DFT results

When BeGeBi2 (P3m1, No. 156) is calculated with HSE06, the theoretical band-gap energy is 0.00 eV. We ran PBE on ordered AlAs0.5Sb0.5 (P3m1, No. 156) and found that its theoretical band-gap energy is 0.55 eV. When KAgIn2Se4 (I-4, No. 82) (at 8 GPa) is calculated with HSEsol (remark: doubtful: the step to a band edge, which was taken from another method's bands, may not hold here), the theoretical band-gap energy is 0.00 eV. We ran rev-vdW-DF2 on NbOCl3 (P42/mnm, No. 136) (-3.6% (001) biaxial strain, out-of-plane dimension fixed) and found that its theoretical band-gap energy is 2.30 eV. We ran PBE+D3(BJ) on WMoS2Te2 (P-6m2, No. 187) (at 2 GPa) (remark: doubtful: the gap is so narrow that the bands may be crossed or inverted) and found that its theoretical band-gap energy is 0.02 eV. When NaBiF2Br2 (P4mm) (+2% biaxial strain in the (001) plane) is calculated with r2SCAN, the theoretical band-gap energy is 2.08 eV. When a sheet of CaZnBr4 is calculated with HSEsol, the theoretical band-gap energy is 4.69 eV. We ran RPBE on LiBaAs (P-6m2, No. 187) (+2.4% (0001) biaxial strain, out-of-plane dimension fixed) and found that its theoretical band-gap energy is 0.66 eV. When Mg3B2O6 (Pnnm, No. 58) (+1.5% (010) biaxial strain, out-of-plane dimension fixed) is calculated with PBEsol, the theoretical band-gap energy is 5.09 eV. When Cd6S3Se2Te (P4/mmm, No. 123) (at 4 GPa) is calculated with LDA, the theoretical band-gap energy is 0.00 eV. We ran HSE06 on MoAs2 (C2/m) and found that its theoretical band-gap energy is 0.00 eV. As measured, it has a band gap of 0 eV (a metal, no gap). We ran PBE on NaLaS2 (R-3m, No. 166) and found that its theoretical band-gap energy is 2.47 eV. When MgZn3S2Se2 (Pm, No. 6) (+3.6% [001]/[100] shear strain) is calculated with HSE06+D3(BJ), the theoretical band-gap energy is 2.71 eV. When TeMoO6 (Pmm2) (at 12 GPa) is calculated with r2SCAN, the theoretical band-gap energy is 0.49 eV. We ran HSE06 on Zn2Al2O5 (P63/mmc, No. 194) (at 8 GPa) and found that its theoretical band-gap energy is 4.05 eV. When CsAsF6 (R-3) is calculated with PBE0, the theoretical band-gap energy is 8.05 eV. We ran LAK on Pb2TiSnO6 (I4mm, No. 107) (ε_[100] = +2%, uniaxial) and found that its theoretical band-gap energy is 3.13 eV. We ran PBEsol+D3(BJ) on La2MgSnO6 (P4/mmm) and found that its theoretical band-gap energy is 3.00 eV. When rhombohedral SbI3 (R-3, No. 148) (+1% equibiaxial strain in (0001)) is calculated with HSE06@PBE, the theoretical band-gap energy is 2.56 eV. As measured, unstrained SbI3 (R-3) has a band gap of 2.3 eV. When ordered In0.5Ga0.5N (P3m1, No. 156) is calculated with GW (G₀W₀@PBE), the theoretical band-gap energy is 0.87 eV. In experiments on In0.5Ga0.5N (alloy, wurtzite, P63mc), the band gap is 1.75 eV (film, 295 K, optical absorption). When ScGaB2N4 (Amm2, No. 38) is calculated with LDA, the theoretical band-gap energy is 1.86 eV. When Hf2TiS3Se3 (Cm) (+0.75% biaxial strain in the (001) plane) is calculated with rev-vdW-DF2 (remark: doubtful: the gap is so narrow that the bands may be crossed or inverted), the theoretical band-gap energy is 0.13 eV. We ran PBEsol on NiRu2 (Immm) and found that its theoretical band-gap energy is 0.00 eV. We ran HSE06@PBE on LiBaGaF6 (P-31c, No. 163) (ε_[0001] = -0.5%, uniaxial) and found that its theoretical band-gap energy is 8.35 eV.